Calculated properties

compound; space group; system; theory; result; lab value
MgSnN2; I-42d; -; vdW-DF-cx; mean electron effective mass 0.13 electron masses; -
TiAu3Al8; C222; -; GGA-PBEsol; density of states within about 0.4 eV of the Fermi level 0.404 states/eV per atom; -
scandium copper gallium oxide (ScCu2GaO4); P-3m1, #164; (0001) plane strained biaxially by -1.5%; GGA-PBE; theoretical smallest direct gap 1.497 eV; -
Zn2SbI; P-6m2, #187; lattice parameters set to Zn2AsI values; GGA-PBEsol; "density of states at the Fermi level 0.308 states/eV per atom; mean Fermi velocity 7.943 10⁵ m/s"; -
CrB-type SrSi; Cmcm, #63; -; PET-MAD-S 1.6 (machine-learned potential); volume 27.7 Å³ per atom; volume 27.64 Å³/atom (diffraction)
ordered In0.5Ga1.5O3; R3, #146; -; GGA-PBEsol; "lattice constant a 5.136 Å; lattice constant c 13.70 Å; density 6.686 g/cm³; mean distance to the nearest neighbour 1.956 Å"; -
chromium telluride (Cr2Te3); R-3, #148; -; PET-OMat-S (machine-learned potential); "shear modulus (Hill average) 26.40 GPa; Young's modulus (Hill average) 62.74 GPa; elastic constant C11 70.83 GPa; elastic constant C12 16.93 GPa; elastic constant C13 19.52 GPa; elastic constant C33 50.88 GPa"; -
ordered Cd0.5Zn0.5O; P3m1, #156; (0001) plane strained biaxially by -1%; MACE-MPA-0+D3(BJ) (machine-learned potential); lowest optical phonon at the zone centre (negative if imaginary) 59.41 cm⁻¹; -